Computed values

| crystal | space group | system | theory | result | measured |
|---|---|---|---|---|---|
| ordered Sc$_{0.5}$Al$_{0.5}$N | P3m1 | under uniaxial strain of -1.5% in the [11-20] direction | r²SCAN | cell parameter a 3.318 Å; cell parameter along the c axis 5.221 Å; ρ 3.364 g/cm3; mean nearest-neighbor separation 1.935 Å; shortest Sc–neighbor distance in the first coordination shell 2.022 Å; longest Sc–neighbour distance in the first coordination sphere 2.161 Å | - |
| Pb$_{6}$SSe$_{5}$ | C2/m | - | HSE06 | cell parameter a 7.518 Å; b-axis lattice constant 13.03 Å; cell parameter along the c axis 7.519 Å; ρ 7.992 g/cm3; mean nearest-neighbor separation 3.037 Å; angle β between the conventional lattice vectors a and c 109.5 degrees | - |
| Ga$_{7}$N$_{3}$As$_{4}$ | R3 | - | HSE06 | cell parameter a 9.609 Å; cell parameter along the c axis 8.938 Å; ρ 5.784 g/cm3; mean nearest-neighbor separation 2.138 Å; mean separation ⟨d⟩ between arsenic and its 4 closest neighbors 2.422 Å | - |
| BaCu$_{2}$P$_{2}$ | I4/mmm | - | PBEsol | cell parameter a 3.968 Å; cell parameter along the c axis 11.69 Å; ρ 5.889 g/cm3; mean nearest-neighbor separation 2.519 Å | - |
| Cd4Zn3S6Se | R3m | +0.5% biaxial strain in the (0001) plane | HSE06 | cell parameter a 4.054 Å; cell parameter along the c axis 69.81 Å; ρ 4.598 g/cm3; mean nearest-neighbor separation 2.450 Å; shortest Se–neighbor distance in the first coordination shell 2.458 Å; longest Se–neighbour distance in the first coordination sphere 2.592 Å | - |
| IrSbS | Pca2$_{1}$ | - | r²SCAN | cell parameter a 6.078 Å; b-axis lattice constant 6.066 Å; cell parameter along the c axis 6.079 Å; ρ 10.26 g/cm3; mean nearest-neighbor separation 2.459 Å | a = 6.025, b = 6.025, c = 6.025 Å (diffraction, on the paper's own axes); IrSbS (tolovkite, P213): density = 10.5 g/cm³ (calculated from X-ray cell) |
| InGa$_{3}$P$_{3}$Sb | P3m1 | P = 3 GPa | r²SCAN | cell parameter a 3.990 Å; cell parameter along the c axis 13.21 Å; ρ 4.910 g/cm3; mean nearest-neighbor separation 2.398 Å; shortest In–neighbor distance in the first coordination shell 2.486 Å; longest In–neighbour distance in the first coordination sphere 2.529 Å | - |
| Ga$_{2}$AlBP$_{4}$ | R3m | (11-20)-plane biaxial strain: -2.25% | r²SCAN | cell parameter a 3.661 Å; cell parameter along the c axis 35.82 Å; ρ 3.543 g/cm3; mean nearest-neighbor separation 2.178 Å; shortest Ga–neighbor distance in the first coordination shell 2.277 Å; longest Ga–neighbour distance in the first coordination sphere 2.310 Å | - |
| NbAg$_{4}$ | I4/m | (001)-plane biaxial strain: -1% | r²SCAN | cell parameter a 6.351 Å; cell parameter along the c axis 4.254 Å; ρ 10.15 g/cm3; mean nearest-neighbor separation 2.831 Å; shortest Nb–neighbor distance in the first coordination shell 2.839 Å; longest Nb–neighbour distance in the first coordination sphere 2.920 Å | - |
| tetradymite-type Sb$_{2}$SeTe$_{2}$ | R-3m | P = 2 GPa | r2SCAN+D3(BJ) | cell parameter a 4.152 Å; cell parameter along the c axis 29.42 Å; ρ 6.551 g/cm3; mean nearest-neighbor separation 2.960 Å; shortest Sb–neighbor distance in the first coordination shell 2.956 Å; longest Sb–neighbour distance in the first coordination sphere 2.976 Å | Sb2SeTe2 (rhombohedral tetradymite, R-3m) at ambient pressure: a = 4.178, c = 29.896 Å (300 K, hexagonal setting, powder XRD) |
| NbSn$_{2}$S$_{2}$Se$_{4}$ | P3m1 | - | r2SCAN+rVV10 | cell parameter a 3.669 Å; cell parameter along the c axis 18.35 Å; ρ 5.513 g/cm3; mean nearest-neighbor separation 2.627 Å | - |
| ScTi2Co3 | P4/mmm | - | r²SCAN | cell parameter a 2.941 Å; cell parameter along the c axis 9.445 Å; ρ 6.454 g/cm3; mean nearest-neighbor separation 2.540 Å; mean separation ⟨d⟩ between scandium and its 14 closest neighbors 2.898 Å | - |
| In2Al2PAs3 | P-4m2 | -1% biaxial strain in the (110) plane | HSE06 | cell parameter a 4.128 Å; cell parameter along the c axis 11.57 Å; ρ 4.542 g/cm3; mean nearest-neighbor separation 2.494 Å; shortest P–neighbor distance in the first coordination shell 2.539 Å; longest P–neighbour distance in the first coordination sphere 2.539 Å | - |
| LaNi$_{2}$P$_{2}$ | I4/mmm | P = 7.5 GPa | r²SCAN | cell parameter a 3.943 Å; cell parameter along the c axis 9.399 Å; ρ 7.233 g/cm3; mean nearest-neighbor separation 2.425 Å; shortest Ni–neighbor distance in the first coordination shell 2.270 Å; longest Ni–neighbour distance in the first coordination sphere 2.270 Å | LaNi2P2 (I4/mmm) at ambient pressure: a = 4.014, c = 9.647 Å (room-temperature powder XRD) |
| Y$_{2}$SiS | C2/m | - | r²SCAN | cell parameter a 5.706 Å; b-axis lattice constant 5.706 Å; cell parameter along the c axis 5.693 Å; ρ 4.264 g/cm3; mean nearest-neighbor separation 2.846 Å; mean separation ⟨d⟩ between sulfur and its 6 closest neighbors 2.851 Å | - |
| KInS | P2$_{1}$/m | (001)-plane biaxial strain: +1% | r²SCAN | cell parameter a 6.177 Å; b-axis lattice constant 4.470 Å; cell parameter along the c axis 7.373 Å; ρ 3.331 g/cm3; mean nearest-neighbor separation 2.828 Å; shortest In–neighbor distance in the first coordination shell 2.635 Å | - |
| Na2PdH6 | Fm-3m | - | r²SCAN | cell parameter a 7.268 Å; ρ 2.741 g/cm3; mean nearest-neighbor separation 1.835 Å | - |
| Rh$_{3}$Zn$_{2}$Sb | P-3m1 | - | r²SCAN | cell parameter a 4.343 Å; cell parameter along the c axis 5.328 Å; ρ 10.71 g/cm3; mean nearest-neighbor separation 2.590 Å | - |
| WGe$_{5}$C$_{6}$ | C222 | P = 12 GPa | r²SCAN | cell parameter a 4.511 Å; b-axis lattice constant 13.72 Å; cell parameter along the c axis 4.527 Å; ρ 7.338 g/cm3; mean nearest-neighbor separation 1.959 Å; shortest Ge–neighbor distance in the first coordination shell 1.950 Å | - |
| Li2MgHgF6 | R3 | +2% uniaxial strain along [0001] | r²SCAN | cell parameter a 5.207 Å; cell parameter along the c axis 14.31 Å; ρ 5.229 g/cm3; mean nearest-neighbor separation 1.963 Å; shortest Hg–neighbor distance in the first coordination shell 2.233 Å; longest Hg–neighbour distance in the first coordination sphere 2.406 Å | - |
| full-Heusler VMn$_{2}$Si | - | P = 7.5 GPa | r²SCAN | cell parameter a 5.564 Å; ρ 7.285 g/cm3; mean nearest-neighbor separation 2.409 Å; mean bond length between the Mn site and its 8 nearest neighbours 2.409 Å | - |
| α-copper indium diselenide | - | (110)-plane biaxial strain: +1.6% | r²SCAN | cell parameter a 5.812 Å; cell parameter along the c axis 11.86 Å; ρ 5.579 g/cm3; mean nearest-neighbor separation 2.485 Å; shortest In–neighbor distance in the first coordination shell 2.629 Å; longest In–neighbour distance in the first coordination sphere 2.640 Å | unstrained CuInSe2 (chalcopyrite, I-42d): a = 5.789, c = 11.612 Å (298 K), density = 5.77 g/cm³ |
| Cd4STe3 | Cm | - | r²SCAN | cell parameter a 14.98 Å; b-axis lattice constant 4.520 Å; cell parameter along the c axis 7.815 Å; ρ 5.516 g/cm3; mean nearest-neighbor separation 2.691 Å; angle β between the conventional lattice vectors a and c 100.3 degrees | - |
| Cs$_{2}$PoI$_{6}$ | I4/m | (001)-plane biaxial strain: +4.5% | r²SCAN | cell parameter a 8.854 Å; cell parameter along the c axis 11.42 Å; ρ 4.588 g/cm3; mean nearest-neighbor separation 3.287 Å; shortest Po–neighbor distance in the first coordination shell 3.004 Å; longest Po–neighbour distance in the first coordination sphere 3.023 Å | - |
| K$_{2}$Ca$_{2}$BiAs | P4mm | (001)-plane biaxial strain: +1.5% | r²SCAN | cell parameter a 5.320 Å; cell parameter along the c axis 7.979 Å; ρ 3.252 g/cm3; mean nearest-neighbor separation 3.180 Å; shortest Bi–neighbor distance in the first coordination shell 3.188 Å; longest Bi–neighbour distance in the first coordination sphere 3.436 Å | - |
| GaAl2P2Sb | I-4m2 | +1% biaxial strain in the (001) plane | r²SCAN | cell parameter a 4.067 Å; cell parameter along the c axis 16.98 Å; ρ 3.635 g/cm3; mean nearest-neighbor separation 2.446 Å; shortest P–neighbor distance in the first coordination shell 2.411 Å; longest P–neighbour distance in the first coordination sphere 2.419 Å | - |
| tantalum carbide (TaC) | P-62m | - | r²SCAN | cell parameter a 5.295 Å; cell parameter along the c axis 2.995 Å; ρ 13.22 g/cm3; mean nearest-neighbor separation 2.162 Å; mean separation ⟨d⟩ between tantalum and its 3 closest neighbors 2.180 Å | TaC (NaCl type, Fm-3m): density = 14.5 g/cm³ (X-ray density) |
| AlSCl | P2$_{1}$/m | - | HSE06+D3 | cell parameter a 5.608 Å; b-axis lattice constant 3.644 Å; cell parameter along the c axis 7.563 Å; ρ 2.030 g/cm3; mean nearest-neighbor separation 2.148 Å; angle β between the conventional lattice vectors a and c 89.82 degrees | AlSCl (orthorhombic): density = 1.87 g/cm³ |
| ordered Ge$_{0.1}$Sn$_{0.9}$ | R3m | (0001)-plane biaxial strain: +1.5% | r²SCAN | cell parameter a 4.656 Å; cell parameter along the c axis 55.70 Å; ρ 5.434 g/cm3; mean nearest-neighbor separation 2.804 Å; shortest Ge–neighbor distance in the first coordination shell 2.668 Å; longest Ge–neighbour distance in the first coordination sphere 2.792 Å | - |
| SrAgF$_{4}$ | I4/mcm | - | r²SCAN | cell parameter a 5.775 Å; cell parameter along the c axis 11.10 Å; ρ 4.872 g/cm3; mean nearest-neighbor separation 2.164 Å; mean separation ⟨d⟩ between silver and its 4 closest neighbors 2.098 Å | a = 5.73 Å (powder, Guinier X-ray diffraction) |
| Ta2O5 | Pmmn | at 20 GPa | HSE06 | cell parameter a 3.739 Å; b-axis lattice constant 12.69 Å; cell parameter along the c axis 3.776 Å; ρ 8.190 g/cm3; mean nearest-neighbor separation 1.885 Å; shortest Ta–neighbor distance in the first coordination shell 1.854 Å | Ta2O5 (phase not stated) at ambient pressure: density = 8.2 g/cm³ (given as specific gravity) |
| Ta$_{5}$Mo | P-1 | - | PBEsol | cell parameter a 3.223 Å; b-axis lattice constant 5.408 Å; cell parameter along the c axis 6.535 Å; ρ 16.09 g/cm3; mean nearest-neighbor separation 2.774 Å; mean separation ⟨d⟩ between molybdenum and its 8 closest neighbors 2.772 Å | - |